Simulation summary

Q: What does GGA-PBEsol give for MnCo2Ge (Fm-3m) (+1.6% biaxial strain in the (001) plane)?
A: The optical reflectance for 589 nm light is 58.62 %, the real part of the complex refractive index at 193 nm is 2.091 and the k at 193 nm is 1.817.

Task: estimate the r²SCAN result for tetragonal YO2 (P4_2/mnm).
Answer: optical reflectance for 589 nm light 61.45 %, real part of the complex refractive index at 589 nm 0.341, k at 589 nm 1.318, real part of the complex refractive index at 193 nm 2.020 and k at 193 nm 0.035

Task: estimate the r²SCAN result for monoclinic InB3NP3 (Pm) (remark: doubtful: the result may have an error that comes from the set-up or the analysis).
Answer: optical reflectance for 589 nm light 32.24 %, real part of the complex refractive index at 589 nm 2.702 and k at 589 nm 1.498

Task: estimate the r²SCAN+rVV10 result for trigonal ZnGeSe (P3m1) (lattice fixed to that of HgGeSe).
Answer: optical reflectance for 589 nm light 53.40 %, real part of the complex refractive index at 589 nm 4.521, k at 589 nm 2.885, real part of the complex refractive index at 193 nm 0.664 and k at 193 nm 2.030

Task: estimate the rSCAN result for trigonal ordered In0.25Ga0.75As0.25Sb0.75 (P3m1) (lattice fixed to that of InGa3PSb3).
Answer: optical reflectance for 589 nm light 39.18 %, real part of the complex refractive index at 589 nm 4.244, k at 589 nm 0.643, real part of the complex refractive index at 193 nm 0.994 and k at 193 nm 2.391

Task: estimate the r²SCAN result for hexagonal InNb3 (P6_3/mmc).
Answer: optical reflectance for 589 nm light 57.06 %, real part of the complex refractive index at 589 nm 4.083, k at 589 nm 3.492, real part of the complex refractive index at 193 nm 1.707 and k at 193 nm 2.315

Task: estimate the GGA-PBEsol result for orthorhombic ZrCdF6 (Cmme).
Answer: optical reflectance for 589 nm light 6.813 %, real part of the complex refractive index at 589 nm 1.706, k at 589 nm 0.000 and real part of the complex refractive index at 193 nm 2.108

Q: What does r²SCAN give for Ga3Al3N4Sb2 (P3m1) (remark: doubtful)?
A: The optical reflectance for 589 nm light is 73.41 %, the real part of the complex refractive index at 589 nm is 0.945, the k at 589 nm is 3.229 and the k at 193 nm is 1.577.

Q: What does r²SCAN give for tetragonal PdCo2CrN (P4/mmm) (+0.8% strain applied along the [001] axis)?
A: The optical reflectance for 589 nm light is 52.15 %, the real part of the complex refractive index at 589 nm is 2.974, the k at 589 nm is 3.011, the real part of the complex refractive index at 193 nm is 1.437 and the k at 193 nm is 1.772.

Task: estimate the GGA-PBEsol result for orthorhombic Ni2Mn3Cr (Amm2) (biaxially strained by +1.6% in the (001) plane).
Answer: optical reflectance for 589 nm light 72.28 %, real part of the complex refractive index at 589 nm 3.794, k at 589 nm 5.636, real part of the complex refractive index at 193 nm 0.934 and k at 193 nm 2.134

In experiments on unstrained P (white, I-43m), the refractive index is 2.093 (at 657 nm).
Q: What does r²SCAN+rVV10 give for A7 P (R-3m) (biaxially strained by -3% in the (0001) plane)?
A: The optical reflectance for 589 nm light is 56.76 %, the real part of the complex refractive index at 589 nm is 4.435, the k at 589 nm is 3.389, the real part of the complex refractive index at 193 nm is 1.442 and the k at 193 nm is 3.272.

Task: estimate the DFT-LDA result for Pd3TeSSe4 (P3m1).
Answer: optical reflectance for 589 nm light 73.70 %, real part of the complex refractive index at 589 nm 2.229, k at 589 nm 4.844, real part of the complex refractive index at 193 nm 1.668 and k at 193 nm 1.129

As measured, C (P63/mmc) has a refractive index of 2.5 (graphite, at 589 nm).
Task: estimate the mTASK result for graphite (C) (P6_3/mmc).
Answer: optical reflectance for 589 nm light 25.61 %, real part of the complex refractive index at 589 nm 2.372, k at 589 nm 1.177, real part of the complex refractive index at 193 nm 0.796 and k at 193 nm 1.024

Measurements on CO (P213) find a refractive index of 1.3 (film, at 632.8 nm, 20 K, laser interferometry).
Task: estimate the GW (G₀W₀@HSE06) result for CO (Pnma) (at 0.5 GPa) (remark: doubtful: the result may owe much to the strain of another method's geometry).
Answer: optical reflectance for 589 nm light 1.970 %, real part of the complex refractive index at 589 nm 1.327, real part of the complex refractive index at 193 nm 1.369 and k at 193 nm 0.000

Measurements on BaF2 (Fm-3m) at ambient pressure find a refractive index of 1.458 (at 4000 nm).
Q: What does HSE06+BSE give for Ni2In-type BaF2 (at 12 GPa)?
A: The optical reflectance for 589 nm light is 7.559 %, the real part of the complex refractive index at 589 nm is 1.758, the real part of the complex refractive index at 193 nm is 2.030 and the k at 193 nm is 0.000.

Q: What does rSCAN give for cubic CoFe3N4 (P-43m)?
A: The optical reflectance for 589 nm light is 67.14 %, the real part of the complex refractive index at 589 nm is 2.958, the k at 589 nm is 4.511, the real part of the complex refractive index at 193 nm is 1.147 and the k at 193 nm is 1.717.